DFT results

According to PBEsol, body-centered cubic cobalt has a theoretical band-gap energy of 0.00 eV. In experiments on Co (P63/mmc), the band gap is 0 eV (a metal, no gap). At the PBE level, the (110) Fe<sub>2</sub>CoPd surface (space group P4/mmm) (film 7.8 angstroms in thickness) shows a density of electronic states g(E) within roughly 0.2 eV on either side of the Fermi level of 0.893 states/eV per atom and a largest on-site spin moment of 3.008 Bohr magnetons. According to HSE06@PBE, a 2D form of Bi2SSeTe (space group R3m) (2 layers) (remark: doubtful) has an EA of 4.43 eV. According to PBEsol, TaNb<sub>2</sub>P<sub>3</sub> (space group Cc) has a shortest interatomic distance of 2.514 Å.